DFT results

Q: What does PBEsol+D3(BJ) give for GaS (space group P63/mmc) (started as NiAs type)?
A: The density of states within about 0.2 eV of the Fermi level is 0.279 states/eV per atom and the mean Fermi velocity is 8.497 10⁵ m/s.

Q: What does revPBE give for HgZnGa4S8 (space group C2) (at a pressure of 3 GPa)?
A: The hole mass (harmonic mean over directions) is 0.450 m_e.

Q: What does DFT-PBEsol give for WZ indium monoarsenide?
A: The mean distance to the nearest neighbour is 2.629 Å, the lattice constant a is 4.288 Å, the lattice constant c is 7.048 Å and the mean distance from the In site to its 4 nearest neighbours is 2.631 Å.
Experimentally, it has a = 4.274 Å (wurtzite).

Q: What does DFT-PBE give for WMo3Te8 (space group Imm2) (biaxially strained by +1% in the (010) plane) (remark: doubtful)?
A: The mean electron mass is 0.51 m_e.

Q: What does HSE06@PBE give for B2 potassium iodide?
A: The theoretical band gap is 4.14 eV.
Experimentally, KI (B1 (NaCl-type), Fm-3m) has a band gap of 6.2 eV.

Task: estimate the DFT-PBEsol result for CaSrSn2O6 (space group P4/mmm) (remark: doubtful).
Answer: mean distance to the nearest neighbour 2.188 Å, lattice constant a 5.719 Å and mean distance from the Sn site to its 6 nearest neighbours 2.022 Å

Task: estimate the DFT (LDA) result for AlB3N4 (space group Pmm2) (at a pressure of 1 GPa) (remark: doubtful).
Answer: mean electron mass 0.70 m_e

Q: What does DFT-PBEsol give for NbGeSiO6 (space group P2)?
A: The density of states within about 0.2 eV of the Fermi level is 0.251 states/eV per atom.

Q: What does DFT (LDA) give for gray arsenic (space group R-3m)?
A: The highest zone-centre vibration of the computed cell is 239.5 cm⁻¹.

Task: estimate the PBE+D3(BJ) result for a sheet of MgI2.
Answer: hole mass (harmonic mean over directions) 0.831 m_e

Q: What does DFT (LDA) give for AgCu2Sn (space group P-6m2)?
A: The volume is 15.6 Å³/atom.

Q: What does PW91 give for LuScAl2O6 (space group Fm-3m)?
A: The mean electron mass is 0.66 m_e.

Task: estimate the DFT (r2SCAN) result for monoclinic magnesium wolframate (biaxially strained by +0.8% in the (100) plane).
Answer: volume 11.0 Å³/atom
Experimentally, unstrained MgWO4 (P2/c) has a volume of 11.00 Å³/atom (diffraction).

Task: estimate the DFT-PBEsol result for Pt2LiIn (space group P4/mmm).
Answer: energy of formation -0.59 eV/atom

Q: What does SevenNet-l3i5 (machine-learned potential) give for zincblende SiGe?
A: The volume is 21.9 Å³/atom.

Q: What does DFT (r2SCAN) give for Hf2ZrNiSi4 (space group Pm) ([010] axis strained uniaxially by +2%)?
A: The lattice constant a is 5.097 Å, the lattice constant b is 3.828 Å, the lattice constant c is 6.778 Å, the density is 7.905 g/cm³, the mean distance to the nearest neighbour is 2.487 Å and the shortest distance from Si to its first shell of neighbours is 2.289 Å.

Q: What does DFT-PBE give for ZnTiCO (space group R3m)?
A: The volume is 12.9 Å³/atom.

Task: estimate the DFT-PBE result for InGaAsSb (space group Pmm2) ([100] axis strained uniaxially by +1.2%).
Answer: longest distance from Sb to its first shell of neighbours 2.826 Å and mean transverse strain -0.285 %

Q: What does DFT-PBEsol give for VCoSi (space group F-43m) (remark: doubtful)?
A: The static permittivity is 42.5.

Task: estimate the DFT-PBEsol result for PbGe7 (space group P3m1) (remark: without LO-TO splitting).
Answer: top optical phonon 267 cm-1

Q: What does DFT-PBE give for an ultrathin sheet of molybdenum(IV) telluride (MoTe2) (+6% uniaxial strain along the shortest lattice vector)?
A: The transverse strain in the plane is -1.513 %.

Task: estimate the DFT (LDA) result for Mg4Zn3O7 (space group R-3m) (+1.5% uniaxial strain along [0001]).
Answer: mean electron mass 0.28 m_e

Task: estimate the PET-MAD-S 1.6 (machine-learned potential) result for V3Nb2C5 (space group I4/mmm).
Answer: shear modulus (Hill average) 149.6 GPa, Young's modulus (Hill average) 374.4 GPa, elastic constant C11 443.0 GPa, elastic constant C12 211.9 GPa, elastic constant C13 95.27 GPa and elastic constant C33 564.0 GPa

Task: estimate the PW91 result for L10 NiCu (space group P4/mmm).
Answer: volume 11.4 Å³/atom

Q: What does DFT (r2SCAN) give for Ti2SeS (space group P-6m2) (remark: without LO-TO splitting)?
A: The top optical phonon is 316 cm-1.

Task: estimate the optB86b-vdW result for Sc2InN3 (space group P-3m1).
Answer: shear modulus (Hill average) 122.3 GPa, Young's modulus (Hill average) 303.9 GPa, elastic constant C11 390.9 GPa, elastic constant C12 108.5 GPa and elastic constant C13 98.16 GPa

Task: estimate the PET-OMAD-S (machine-learned potential) result for Rb4Br3Cl (space group Pm-3m).
Answer: bulk modulus 15 GPa

Q: What does DFT-PBEsol give for rock-salt VN (space group Fm-3m) (on the lattice of VO)?
A: The net moment is 0.00 μB/atom.

Q: What does DFT-PBE give for Au3Ag2In2Sn2 (space group Imm2) (biaxially strained by -2.25% in the (100) plane)?
A: The density of states within about 0.2 eV of the Fermi level is 0.363 states/eV per atom, the energy relative to the unstrained cell is 6.281 meV/atom and the mean in-plane stress, positive in tension is -1.915 GPa.

Task: estimate the DFT-PBEsol result for ScSbSe3 (space group R3m).
Answer: energy of formation -0.51 eV/atom

Task: estimate the WC result for RbLaS2 (space group R-3m) (biaxially strained by +2% in the (0001) plane).
Answer: theoretical band gap 2.60 eV
Experimentally, RbLaS2 (R-3m) has a band gap of 3.84 eV (doped, band edge in photoluminescence excitation).

Task: estimate the DFT-PBEsol result for rocksalt stannous telluride.
Answer: lattice constant a 6.282 Å, density 6.599 g/cm³, mean distance to the nearest neighbour 3.141 Å, shortest distance from Sn to its first shell of neighbours 3.141 Å and longest distance from Sn to its first shell of neighbours 3.141 Å
Experimentally, it has a = 6.327 Å (β, cubic) and a density of 6.445 g/cm³ (cubic, 298 K).